Simulation summary

compound; symmetry; case; experimental value; theory; result
ZnSc2Se4 spinel; -; (111)-oriented surface; -; r²SCAN; surface energy per unit area 0.67 J/m2
ScMo2O6; P-1; -; -; r2SCAN+U+rVV10; net magnetization 0.00 μ_B/atom
BaCaBi3; Pnna; -; -; r2SCAN+rVV10; volume 34.9 Å³ per atom
NiRhBe2; Fm-3m; -; -; r²SCAN; "calculated density 7.72 g/cc; E_hull (compound itself excluded from the hull) -18 meV/atom; density of states at the Fermi level 0.27 per eV per atom"
scheelite-type BaMoO4; I41/a; -; bulk modulus 56 GPa (scheelite, high-pressure synchrotron powder X-ray diffraction); r2SCAN+U, Reuss's bound at 300 K; r2SCAN+U Reuss bulk modulus BR at 300 K 59.5 GPa
Cd4TeSe3; Pmm2; Ag on Cd's site; -; the study of a defect (r2SCAN+rVV10, against HSE06's band edges, with one trapped carrier's self-interaction removed); ΔEf of the defect at midgap under optimal growth conditions for its formation 0.68 eV
LiMg6In8RuF40; P-1; -; -; r²SCAN; "calculated density 4.36 g/cc; atomisation energy per atom 4.34 eV per atom"
ScInS3; I4_1/amd; -; -; r2SCAN+rVV10; "EST(h⁺) 0.31 eV; separation between the STH level and the top of the valence band 1.10 eV"
FeSe2; Pa-3; (100)-oriented surface, no spin; -; r²SCAN; surface energy per unit area 0.93 J/m2
Magnéli phase V5O9; P-1; -; volume 10.09 Å³/atom (diffraction); r2SCANh; volume 10.1 Å³ per atom
wurtz-stannite Ag2CdSiS4; -; Pt-for-Ag substitution; -; the study of a defect (r2SCAN, against HSE06's band edges); ΔEf of the defect at midgap under optimal growth conditions for its formation 1.76 eV
ScCu5; F-43m; -; -; r²SCAN; volume 13.2 Å³ per atom